Q: What does HSEsol give for BiAl(BO3)2 (C2)?
A: The volume per atom is 13.7 Å3/atom.

Q: What does r²SCANh give for the magnesium cadmium zinc sulfide MgCdZn₂S₄ (I4̄2m)?
A: The volume per atom is 21.7 Å3/atom.

Q: What does GGA-PBEsol give for intermetallic Mg₅Rh₂ (P6₃/mmc)?
A: The volume per atom is 17.9 Å3/atom.
When it is measured, the volume is 18.09 Å³/atom (diffraction).

Task: estimate the r²SCAN result for orthorhombic neptunium.
Answer: volume per atom 18.2 Å3/atom
Experimentally, it has a volume of 19.22 Å³/atom (diffraction).

Task: estimate the r²SCAN result for the sodium manganese antimonide NaMnSb (P4/nmm).
Answer: volume per atom 24.6 Å3/atom

Q: What does rev-vdW-DF2 give for AuAsS (P2₁)?
A: The volume per atom is 22.3 Å3/atom.

Q: What does r²SCAN give for the strontium indium fluoride Sr₂InF₇ (P2₁/c)?
A: The volume per atom is 13.9 Å3/atom.
In experiments on it, the volume is 13.81 Å³/atom (diffraction).

Q: What does r²SCAN+rVV10 give for the calcium cadmium zinc selenide CaCdZn₂Se₄ (I4̄2m)?
A: The volume per atom is 26.6 Å3/atom.

Q: What does r²SCAN give for the strontium calcium oxide Sr₃CaO₄ (Cmmm)?
A: The volume per atom is 16.3 Å3/atom.

Q: What does GGA-PBEsol give for the nickel beryllium silicide Ni₃Be₂Si (P3̄m1)?
A: The volume per atom is 9.4 Å3/atom.

Q: What does r²SCAN give for Li₄PbO₄ (lithium orthoplumbate) (Cmcm)?
A: The volume per atom is 10.8 Å3/atom.
As measured, it has a volume of 10.99 Å³/atom (diffraction).

Task: estimate the r²SCAN+rVV10 result for the mercury beryllium selenide Hg₃BeSe₄ (P4̄3m).
Answer: volume per atom 25.5 Å3/atom